Compound; Symmetry; Case; Method; Remark; Result; lab value
SrAg3Al2; P6/mmm; +3% uniaxial strain along [0001]; r2SCAN+rVV10; -; volume per atom 20.6 Å³ per atom; -
ZnGa2O4 spinel; -; +1.6% uniaxial strain along [001], other dimensions held; HSE06 hybrid DFT; -; "calculated minimum direct band gap 4.413 eV; E_strain 1.896 meV/atom; uniaxial stress (+ tensile, − compressive) 4.033 GPa"; -
Sr2Zn3Ga4Pb; P-4m2; +0.8% uniaxial strain along [110]; WC; -; near-Fermi-level density of states (DOS, window half-width ≈ 0.2 eV) 0.337 states/eV per atom; -
Hg3SeTe2; Cc; -; HSE06 hybrid DFT; -; calculated band gap 0.00 eV; -
GeF4; I-43m; at 3 GPa; mBJ; -; median energy of optical transitions 17.71 eV; -
pyrochlore Y2Mo2O7; -; at 5 GPa; TM; -; net magnetic moment μ 0.36 μ_B/atom; -
ordered GeS0.25Se0.75; Pm; -2% uniaxial strain along [010]; GW (G₀W₀@PBE); -; calculated band gap 1.12 eV; GeS0.25Se0.75 (alloy, Pnma): band gap 1.27 eV (nanostructure, diffuse reflectance)
Ru6CoAu; Pm-3; on the lattice of Ru6CoCu; DFT (PBEsol); -; "near-Fermi-level density of states (DOS, window half-width ≈ 0.2 eV) 1.221 states/eV per atom; degree of spin polarisation around EF 11.69 %; largest on-site spin moment 1.058 μ_B"; -
ordered SnSe0.5Te0.5; Pmn2_1; +2.4% uniaxial strain along [100], other dimensions held; DFT-LDA; -; calculated minimum direct band gap 0.691 eV; -
LiH4PCO3; P2_1/c; -; r2SCAN+D3(BJ)-ATM; doubtful; orientationally averaged effective hole mass (harmonic average) 4.118 mₑ; -
Pb2CdS2Se; Immm; -; SOGGA; doubtful: it includes the strain energy of another functional's geometry; relative energy vs. Imm2 ordering 3.299 meV/atom; -
rutile WO2; -; -0.5% biaxial strain in the (100) plane; HSE06 hybrid DFT; -; near-Fermi-level density of states (DOS, window half-width ≈ 0.2 eV) 0.145 states/eV per atom; -
Ti2Cu7; C2/m; -; DFT (PBEsol); -; near-Fermi-level density of states (DOS, window half-width ≈ 0.2 eV) 0.743 states/eV per atom; -
ordered Cu2CaSi0.5Ge0.5S4; Amm2; -; SevenNet-l3i5 (machine-learned potential); -; volume per atom 20.3 Å³ per atom; -
ScAg2O4; I4_1/a; +2% biaxial strain in the (001) plane; DFT (PBEsol); -; volume per atom 11.6 Å³ per atom; -
CdMn2O4; Imma; -; DFT-LDA; -; net magnetic moment μ 0.29 μ_B/atom; -
Ag5FCl4; I4/mmm; -; WC; -; minimum optical phonon frequency ω_min at the Γ point (imaginary modes negative) -37.97 cm-1; -
ReFe; Pmma; -; DFT (PBEsol); -; bulk elastic modulus 359 GPa; -
Ti2MnAu9; P4/mmm; -; r2SCAN meta-GGA; -; volume per atom 17.3 Å³ per atom; -
Nd3GeN; Pm-3m; -; r2SCAN meta-GGA; -; "near-Fermi-level density of states (DOS, window half-width ≈ 0.2 eV) 1.149 states/eV per atom; degree of spin polarisation around EF 75.15 %; largest on-site spin moment 3.030 μ_B"; -
AgCd2GaS4; I-42m; -; DFT-LDA; -; calculated band gap 0.74 eV; AgCd2GaS4 (orthorhombic, Pmn21): optical gap 2.15 eV (300 K)
HfPd8; I4/mmm; -; DFT (PBEsol); -; bulk elastic modulus 201 GPa; -
Li2Al2SeS3; Amm2; P1 order with 50% unlike pairs; BLYP; doubtful: it includes the strain energy of another functional's geometry; relative energy vs. C2 ordering 124.0 meV/atom; -
Ba2AgIn2O6; C2/m; -; r2SCAN meta-GGA; -; volume per atom 20.0 Å³ per atom; -